First-principles data

PET-MAD-S 1.6 (machine-learned potential) run on K2Sr2STe2 (space group Immm) finished: volume = 36.5 Å³ per atom
PET-OMat-S (machine-learned potential) run on Sc4TiSb5 (space group I4/mmm) finished: volume = 24.8 Å³ per atom
PET-OMAD-S+D3(BJ) (machine-learned potential) run on InGaS2Se (space group Cmc21) finished: volume = 22.0 Å³ per atom
r2SCAN meta-GGA run on MnCo4Ni8 (space group C2/m) finished: volume = 10.8 Å³ per atom
MACE-MPA-0 (machine-learned potential) run on Ti2Nb2Mo2CoCu (space group P-4m2) finished: volume = 15.3 Å³ per atom
DFT (PBEsol) run on Cd3Hg2SeS4 (space group Imm2) finished: volume = 25.7 Å³ per atom
DFT (PBEsol) run on LaWB4 (space group Cmmm) finished: volume = 11.3 Å³ per atom
HSE06 hybrid DFT run on TlAuI6 (space group C2/m) finished: volume = 47.7 Å³ per atom
r2SCAN+rVV10 run on Cs2CuMnI3Cl3 (space group Fmm2) finished: volume = 32.3 Å³ per atom
r2SCAN meta-GGA run on AlBiO4 (space group Cmmm) finished: volume = 11.2 Å³ per atom
HSEsol run on Mg2HgZnSe4 (space group I-42m) finished: volume = 25.5 Å³ per atom
r2SCAN+D3(BJ) run on PdNb2S6 (space group C2/m) finished: volume = 19.2 Å³ per atom
r2SCAN meta-GGA run on LaScPt2 (space group P4/mmm) finished: volume = 20.9 Å³ per atom
r2SCAN meta-GGA run on Fe2Co8Ni5Pd (space group Cm) finished: volume = 11.1 Å³ per atom
MACE-MPA-0 (machine-learned potential) run on Rh4Ni3Sn (space group I4/mmm) finished: volume = 13.7 Å³ per atom
r2SCAN meta-GGA run on LaLu3O6 (space group Cm) finished: volume = 13.8 Å³ per atom
r2SCAN meta-GGA run on SrPtAuSn2 (space group P4/nmm) finished: volume = 24.0 Å³ per atom
PET-MAD-S 1.6 (machine-learned potential) run on Ba4SbAsH2 (space group Imma) finished: volume = 30.5 Å³ per atom
TM run on Mg3SiGe (space group Pmc21) finished: volume = 18.9 Å³ per atom
DFT (PBEsol) run on PtCu2 (space group P-3m1) finished: volume = 12.8 Å³ per atom
MACE-MPA-0+D3(BJ) (machine-learned potential) run on Sr2Cu2O3 (space group C2/m) finished: volume = 18.1 Å³ per atom
rev-vdW-DF2 run on HfZr2Pt2Se10 (space group C2/m) finished: volume = 24.0 Å³ per atom
MACE-MPA-0 (machine-learned potential) run on Hf2TiSiGe (space group Cm) finished: volume = 17.8 Å³ per atom
DFT (PBEsol) run on KAuSe2 (space group P4/mbm) finished: volume = 27.1 Å³ per atom; vs experiment: volume 27.16 Å³/atom (diffraction)
SevenNet-0 (machine-learned potential) run on CoPdNi4 (space group P3m1) finished: volume = 11.7 Å³ per atom
DFT (PBEsol) run on Be4ZnCd3S2Te6 (space group Fmm2) finished: volume = 24.7 Å³ per atom
DFT (PBEsol) run on Y2RhAl4Ge2 (space group I4/mmm) finished: volume = 18.7 Å³ per atom
r2SCAN meta-GGA run on ZnAlGaSeTe3 (space group P1) finished: volume = 29.1 Å³ per atom
DFT (PBEsol) run on DyCuSi (space group P63/mmc) finished: volume = 18.1 Å³ per atom; vs experiment: volume 18.40 Å³/atom (diffraction)
MACE-MPA-0 (machine-learned potential) run on PdIn2 (space group I4/mcm) finished: volume = 21.1 Å³ per atom
HISS run on Au4Ag2Li3 (space group C2/m) finished: volume = 16.5 Å³ per atom
vdW-DF3-opt1 run on Na2LiMoO3F3 (space group R3) finished: volume = 12.1 Å³ per atom